Computed values

When FeO (Fm-3m) is measured, the ordered moment is 4.03 μB (for Fe, for the composition Fe₀.₉₉O, at 8 K, by neutron diffraction, on a powder). tetragonal FeO [P4$_{2}$/m] was studied in r2SCAN+U (remark: the magnetic order is undecided), where its largest local moment equals 3.43 μB and its magnetization equals 0.00 T.
Within r2SCAN+rVV10, Cs2WCl6 [I4/mmm] is found to have a largest local moment of 1.17 μB, a magnetization of 0.00 T and a min(E$_{non}$-FM) − E$_{FM}$ of -7 meV per magnetic atom.
monoclinic Zn$_{3}$Fe$_{3}$O$_{8}$ [C2/m] was studied in r2SCAN+U (remark: the magnetic order is undecided), where its largest local moment equals 3.98 μB, its magnetization equals 0.00 T, its abs(P(E$_{F}$)) equals 0.0 % and its min(E$_{non}$-FM) − E$_{FM}$ equals -3 meV per magnetic atom.
Within r2SCAN+U, tetragonal NaLaVO$_{4}$ [P4/nmm] is found to have a largest local moment of 0.70 μB, a magnetization of 0.00 T and a min(E$_{non}$-FM) − E$_{FM}$ of -35 meV per magnetic atom.
In experiments on RbFeO2 (Pbca), the ordered moment is 3.925 μB (for Fe, neutron powder diffraction). tetragonal RbFeO$_{2}$ [I$\bar{4}$] was studied in r2SCAN+U, where its largest local moment equals 3.71 μB, its magnetization equals 0.00 T and its min(E$_{non}$-FM) − E$_{FM}$ equals -220 meV per magnetic atom.
tetragonal Ca$_{2}$MnO$_{3}$Cl [P4/nmm] was studied in r²SCAN, where its largest local moment equals 3.03 μB, its magnetization equals 0.00 T and its min(E$_{non}$-FM) − E$_{FM}$ equals -25 meV per magnetic atom.
EuOs2P2 [I4/mmm] was studied in r²SCAN, where its largest local moment equals 6.79 μB, its magnetization equals 0.90 T, its abs(P(E$_{F}$)) equals 35 % and its min(E$_{non}$-FM) − E$_{FM}$ equals 10 meV per magnetic atom.
triclinic CuMn$_{4}$Cr$_{3}$F$_{20}$ [P$\bar{1}$] was studied in r2SCAN+U (remark: the magnetic order is undecided), where its largest local moment equals 4.10 μB, its magnetization equals 0.88 T and its min(E$_{non}$-FM) − E$_{FM}$ equals 2 meV per magnetic atom.
Within r2SCAN+U, triclinic LuCoF$_{6}$ [P$\bar{1}$] is found to have a largest local moment of 3.18 μB, a magnetization of 0.00 T and a min(E$_{non}$-FM) − E$_{FM}$ of -3 meV per magnetic atom.
Within r2SCAN+U, YCrAc2O6 [P21/c] is found to have a largest local moment of 2.45 μB, a magnetization of 0.00 T and a min(E$_{non}$-FM) − E$_{FM}$ of -3 meV per magnetic atom.
Within r2SCAN+rVV10, orthorhombic GdOsC$_{2}$ [Amm2] (remark: the magnetic order is undecided) is found to have a largest local moment of 6.96 μB, a magnetization of 0.00 T, an abs(P(E$_{F}$)) of 0.0 % and a min(E$_{non}$-FM) − E$_{FM}$ of -3 meV per magnetic atom.
Within r²SCAN, CaGdZr3N5 [R3m] (remark: the magnetic order is undecided) is found to have a largest local moment of 6.91 μB, a magnetization of 0.62 T, an abs(P(E$_{F}$)) of 0.0 % and a min(E$_{non}$-FM) − E$_{FM}$ of 1 meV per magnetic atom.
Within r2SCAN+U, monoclinic Li$_{3}$MnFe$_{2}$O$_{6}$ [C2/m] is found to have a largest local moment of 3.93 μB, a magnetization of 0.00 T and a min(E$_{non}$-FM) − E$_{FM}$ of -45 meV per magnetic atom.
Mn2SeS [Pmc21] was studied in r2SCAN+rVV10, where its largest local moment equals 4.15 μB, its magnetization equals 0.00 T and its min(E$_{non}$-FM) − E$_{FM}$ equals -161 meV per magnetic atom.
triclinic Tl$_{2}$CuBeF$_{6}$ [P$\bar{1}$] was studied in r²SCAN, where its largest local moment equals 0.76 μB, its magnetization equals 0.08 T and its min(E$_{non}$-FM) − E$_{FM}$ equals 0.0 meV per magnetic atom.
Within r²SCAN, Ba$_{2}$YCu$_{4}$O$_{8}$ (Y124) is found to have a largest local moment of 0.48 μB, a magnetization of 0.00 T and an abs(P(E$_{F}$)) of 0.0 %.
Experimentally, CoSb2O6 (P42/mnm) has an ordered moment of 3.3 μB (for Co, give or take 0.2, extrapolated to 0 K, by neutron diffraction). Within r2SCAN+U, CoSb2O6 [P-31m] is found to have a largest local moment of 2.69 μB, a magnetization of 0.00 T and a min(E$_{non}$-FM) − E$_{FM}$ of -5 meV per magnetic atom.
tetragonal CoTeO$_{4}$ [I4$_{1}$md] was studied in HSE, where its largest local moment equals 2.60 μB, its magnetization equals 0.00 T and its min(E$_{non}$-FM) − E$_{FM}$ equals -9 meV per magnetic atom.
hexagonal Co$_{3}$Ni$_{3}$BP$_{2}$ [P$\bar{6}$2m] was studied in r²SCAN, where its largest local moment equals 0.66 μB, its magnetization equals 0.29 T, its abs(P(E$_{F}$)) equals 71 % and its min(E$_{non}$-FM) − E$_{FM}$ equals 5 meV per magnetic atom.
Within r2SCAN+U, Ni9Al2O12 [C2/m] is found to have a largest local moment of 1.65 μB, a magnetization of 0.00 T and a min(E$_{non}$-FM) − E$_{FM}$ of -78 meV per magnetic atom.
Within r²SCAN, Ti3MnC3N [Pm-3m] is found to have a largest local moment of 2.78 μB, a magnetization of 0.45 T, an abs(P(E$_{F}$)) of 19 % and a min(E$_{non}$-FM) − E$_{FM}$ of 47 meV per magnetic atom.
rhombohedral UPtGe [R3m] was studied in r²SCAN (remark: the magnetic order is undecided), where its largest local moment equals 1.91 μB, its magnetization equals 0.35 T, its abs(P(E$_{F}$)) equals 94 % and its min(E$_{non}$-FM) − E$_{FM}$ equals 3.8 meV per magnetic atom.
Gd2Co3Ru3B4 [P6/mmm] was studied in r²SCAN, where its largest local moment equals 7.05 μB, its magnetization equals 1.10 T, its abs(P(E$_{F}$)) equals 44 % and its min(E$_{non}$-FM) − E$_{FM}$ equals 22 meV per magnetic atom.
triclinic MnV$_{3}$O$_{2}$(OH)$_{9}$·H$_{2}$O [P1] was studied in r2SCAN+U+rVV10 (remark: the magnetic order is undecided), where its largest local moment equals 4.17 μB, its magnetization equals 0.50 T and its min(E$_{non}$-FM) − E$_{FM}$ equals 0.0 meV per magnetic atom.
CrSbO4 [P-421m] was studied in r2SCAN+U+rVV10, where its largest local moment equals 2.41 μB, its magnetization equals 0.00 T and its min(E$_{non}$-FM) − E$_{FM}$ equals -11 meV per magnetic atom.
tetragonal Er$_{3}$Au [P4$_{2}$/n] was studied in r²SCAN (remark: 4f moments left out; the magnetic order is undecided), where its largest local moment equals 0.05 μB, its magnetization equals 0.04 T, its abs(P(E$_{F}$)) equals 10 % and its min(E$_{non}$-FM) − E$_{FM}$ equals 3 meV per magnetic atom.
NaVCl3 [Pnnm] was studied in GGA-PBE, where its largest local moment equals 2.25 μB, its magnetization equals 0.00 T and its min(E$_{non}$-FM) − E$_{FM}$ equals -228 meV per magnetic atom.
hexagonal GdTh$_{2}$B$_{6}$C$_{3}$ [P6/mmm] was studied in r²SCAN, where its largest local moment equals 6.96 μB, its magnetization equals 0.58 T, its abs(P(E$_{F}$)) equals 16 % and its min(E$_{non}$-FM) − E$_{FM}$ equals 3 meV per magnetic atom.
Within r2SCAN+U, Cd2CoFeO6 [P21/c] is found to have a largest local moment of 3.11 μB and a magnetization of 0.78 T.
tetragonal Li$_{2}$AlMoO$_{4}$ [P4$_{1}$22] was studied in r2SCAN+U, where its largest local moment equals 1.66 μB, its magnetization equals 0.00 T and its min(E$_{non}$-FM) − E$_{FM}$ equals -232 meV per magnetic atom.
Within r²SCAN, tetragonal CuFeF$_{4}$ [I4/mcm] (remark: the magnetic order is undecided) is found to have a largest local moment of 3.73 μB, a magnetization of 0.14 T and an abs(P(E$_{F}$)) of 12 %.
tetragonal K$_{4}$CuO$_{4}$ [I4/m] was studied in r²SCAN, where its largest local moment equals 0.23 μB, its magnetization equals 0.07 T and its min(E$_{non}$-FM) − E$_{FM}$ equals 0.0 meV per magnetic atom.